Calculated properties

1T-titanium disulfide [P-3m1] was studied in rev-vdW-DF2 (remark: without LO-TO splitting), where its highest phonon wavenumber at q = 0 (without LO–TO splitting) equals 372 cm⁻¹.
Within r²SCAN+rVV10, B6P5N [Cm] (+4.5% shear strain between [100] and [010]) is found to have a CBM effective mass of 0.36 m0.
Within PBE+D3, ceria (CeO2) is found to have an atomic volume of 13.5 Å3/atom. Experiment gives it a volume of 13.19 Å³/atom (295 K, diffraction).
Within r2SCAN, hexagonal VZrS4 [P-6m2] ((0001)-plane biaxial strain: +0.5%) is found to have a calculated energy band gap of 0.00 eV.
monoclinic Al2SiO5 [C2/c] was studied in rigid-ion Morse (force field), where its B_0 equals 270 GPa. Experiment gives Al2SiO5 (sillimanite, Pnma) a bulk modulus of 170.8 GPa (single crystal, 298 K, adiabatic).
hexagonal palladium diselenide [P63/mmc] was studied in PET-MAD-S 1.6 (machine-learned potential) (remark: doubtful: it includes the strain energy of another functional's geometry), where its E_form equals 0.00 eV atom⁻¹.
hexagonal SbVAs2F2 [P-6m2] (keeping the SbNbAs2F2 lattice) was studied in PBE+D3(BJ), where its DOS within ~0.2 eV of E_F equals 0.515 states/eV per atom.
hexagonal ordered Hf0.5Zr0.5N [P-6m2] ((11-20)-plane biaxial strain: -1.5%) was studied in PBE, where its unit cell dimension a equals 3.143 angstrom, its c-axis length equals 5.387 angstrom, its ρ_calc equals 10.61 g/cm³, its average nearest-neighbour interatomic distance equals 2.242 angstrom, its shortest Zr nearest-neighbour distance equals 2.262 angstrom and its longest Zr bond length in the first coordination shell equals 2.290 angstrom.
A 2D sheet of platinum ditelluride (uniaxially strained by +0.75% along a shortest lattice vector) was studied in r2SCAN, where its directionally averaged hole effective mass (harmonic mean) equals 0.475 m0, its strain energy equals 0.348 meV/atom and its uniaxial stress as force per unit width (positive for tension) equals 0.520 N/m.
Within PBE, tetragonal Ba2AsVO6 [P4/mmm] is found to have an E_form of -2.23 eV atom⁻¹.
orthorhombic MgSiSb2 [Pna21] was studied in TPSS, where its E_form equals -0.04 eV atom⁻¹.
trigonal InCuAg2 [P3m1] was studied in PBEsol, where its unit cell dimension a equals 2.949 angstrom, its c-axis length equals 27.39 angstrom, its ρ_calc equals 9.514 g/cm³ and its average nearest-neighbour interatomic distance equals 2.758 angstrom.
Within HSEsol, trigonal Mg6SSe3Te2 [P3m1] is found to have a calculated energy band gap of 2.36 eV.
spinel cadmium chromium sulfide [Fd-3m] ((001)-plane biaxial strain: +0.5%) was studied in PET-OMat-S (machine-learned potential), where its strain energy equals 0.203 meV/atom and its average of the two in-plane principal stresses (tension taken as positive) equals 0.359 GPa.
Within GFN1-xTB (tight binding), cubic gallium phosphide (under biaxial strain of +2.4% in the (001) plane, other dimensions fixed) is found to have a strain energy of 11.84 meV/atom and an average of the two in-plane principal stresses (tension taken as positive) of 3.320 GPa.
cubic InTa4Te4Se4 [F-43m] was studied in r2SCAN (remark: doubtful: the average over energy may be far from the value at the Fermi level itself, and can even change the other way), where its DOS within ~0.4 eV of E_F equals 0.602 states/eV per atom.